When the (11-20) face of rhombohedral BiAlO3 (8.0 Å slab) is calculated with HSE06@PBE, the calculated smallest valence-to-conduction band gap at the same k-point is 3.388 eV.
When the (0001) surface of alpha-quartz BeF2 (P3121) (10.6 Å film) is calculated with HSE06@PBE, the calculated smallest valence-to-conduction band gap at the same k-point is 9.433 eV.
When the (010) face of marcasite iron disulphide (5.4 Å slab) is calculated with GLLB-SC (remark: doubtful), the calculated smallest valence-to-conduction band gap at the same k-point is 0.847 eV.
We ran DFT (LDA) on a 2D sheet of romarchite (tin(II) oxide) (3 ML) and found that its calculated smallest valence-to-conduction band gap at the same k-point is 1.798 eV. As measured, bulk SnO (P4/nmm) has a smallest direct gap of 2.5 eV.
When the (010) face of ordered In0.75Ga0.25P (Cm) (10.2 Å slab) is calculated with DFT-PBEsol, the calculated smallest valence-to-conduction band gap at the same k-point is 1.404 eV. Measurements on In0.75Ga0.25P (P63mc) find a band gap of 1.6 eV (nanostructure, 10 K, photoluminescence assigned to band-to-band emission).
When the (10-10) face of 4H-zinc(II) sulfide (10.0 Å slab) is calculated with HSEsol, the calculated smallest valence-to-conduction band gap at the same k-point is 2.948 eV. In the lab, bulk ZnS (4H, P63mc) shows a band gap of 3.85 eV.
We ran revPBE on the (11-20) face of InAlPAs (R3m) (6.2 Å slab) and found that its calculated smallest valence-to-conduction band gap at the same k-point is 0.561 eV.
We ran DFT-PBE on the (11-20) face of MgCdZnO3 (P3m1) (10.0 Å slab) and found that its calculated smallest valence-to-conduction band gap at the same k-point is 1.231 eV.
When HfPtS2Se2 (Pm) is calculated with PBE0@PBE, the calculated smallest valence-to-conduction band gap at the same k-point is 2.198 eV.
When the (110) surface of InBi (F-43m) (9.7 Å film) is calculated with WC, the calculated smallest valence-to-conduction band gap at the same k-point is 0.252 eV.
We ran HSE03 on the (010) face of AlH3 (aluminium hydride) (Pnnm) (7.3 Å slab) (remark: doubtful: the cells may differ in a second way, such as a distortion that only some of them made, so their differences needn't come from the stated change) and found that its calculated smallest valence-to-conduction band gap at the same k-point is 3.639 eV. As measured, bulk AlH3 (R-3c) has an optical gap of 3.72 eV (powder, UV-vis diffuse reflectance absorption edge).
When the (11-20) face of Al2NP (P3m1) (3.5 Å slab) is calculated with HSE06+D3(BJ), the calculated smallest valence-to-conduction band gap at the same k-point is 3.691 eV.
We ran GLLB-SC on the (11-20) face of wurtzite cadmium(II) selenide (8.6 Å slab) and found that its calculated smallest valence-to-conduction band gap at the same k-point is 2.906 eV. In experiments on bulk CdSe (hexagonal, P63mc), the band gap is 1.7 eV.
When the (010) face of BaGa2As2 (P21/c) (19.7 Å slab) is calculated with HSE06@PBE, the calculated smallest valence-to-conduction band gap at the same k-point is 1.429 eV.
We ran HSE06@PBE on the (001) face of Na4OBr2 (I4/mmm) (21.8 Å slab) and found that its calculated smallest valence-to-conduction band gap at the same k-point is 3.762 eV.
We ran HSE06@PBE on the (010) surface of Na2CdCl4 (Pbam) (17.7 Å film) and found that its calculated smallest valence-to-conduction band gap at the same k-point is 5.311 eV.